* Ta2NbC3 [Cmcm]: DFT (r2SCAN) volume 11.2 Å³/atom
* Ga<sub>2</sub>InAsSb<sub>2</sub> [Cm]: PET-OMat-S (machine-learned potential) volume 29.8 Å³/atom
* ordered Mg<sub>0.4</sub>Cd<sub>0.6</sub>S<sub>0.6</sub>Se<sub>0.4</sub> [R3m]: hybrid DFT (HSE06) volume 25.7 Å³/atom
* TaMoN (tantalum molybdenum nitride) [P4/nmm]: DFT (PBEsol) volume 12.1 Å³/atom; vs lab value: volume 12.34 Å³/atom (diffraction)
* Cd3Zn2S3Te2 [Cm]: hybrid DFT (HSE06) volume 26.6 Å³/atom
* ZrSeTe [P2<sub>1</sub>/m]: rVV10 volume 29.2 Å³/atom
* URu2Si2 [I4/mmm]: SevenNet-l3i5 (machine-learned potential) (remark: not the ground state) volume 16.3 Å³/atom; vs lab value: volume 16.32 Å³/atom (diffraction)
* ordered CdAs<sub>0.75</sub>P<sub>1.25</sub> [P1]: SevenNet-l3i5 (machine-learned potential) volume 26.0 Å³/atom